Crystal	Space group	Functional	Magnetic moment [μB/atom]	measured
MnAu8Ga2	C2/m	r²SCAN	0.00	-
CaY5In3	P6_3/mcm	r²SCAN	0.20	-
MgVIr2	P4/mmm	r²SCAN	0.16	-
ScFe4Zn8	I4/mmm	r²SCAN	0.00	-
CsRb2NpF6	C2/m	r2SCAN+U	0.40	-
RbCuCoBr5	C2/c	r2SCAN+U+rVV10	0.00	-
Li5UO6	C2/m	r²SCAN	0.08	-
Fr2Cu3SnF12	R-3m	r²SCAN	0.06	-
MnFeCoGe	F-43m	r²SCAN	1.78	saturation moment per atom = 0.95 μB (quaternary Heusler, Y type, quoted from earlier experiment)
Y4FeAl	C2/m	r²SCAN	0.00	-
Ba2MnZrS5	Cmc2_1	r2SCAN+rVV10	0.00	-
Cu2Ge3O8	C2/m	r2SCAN+U	0.00	-
ScCoZn11	C2/m	r²SCAN	0.00	-
Np2OBr8	Immm	r2SCAN+rVV10	0.36	-
YCoAg	Cmcm	r²SCAN	0.00	-
Na3Mg2RuO6	C2/m	r²SCAN	0.00	-
GdTiO3Cl	C2/m	r²SCAN	0.00	-
KTi(SO4)2·H2O	P2_1/m	r2SCAN+U	0.07	-
CdGaWO5	C2/c	r2SCAN+U	0.12	-
CuMgP2O7	P-1	r2SCAN+U	0.00	-
Sr2YbAmO6	P21/c	r²SCAN	0.00	-
Sr2CrO4	P2_1/c	r2SCAN+U	0.00	-
RbRuCl6	Cccm	r2SCAN+rVV10	0.00	-
MnPd12Sb3	P4/mmm	r²SCAN	0.00	-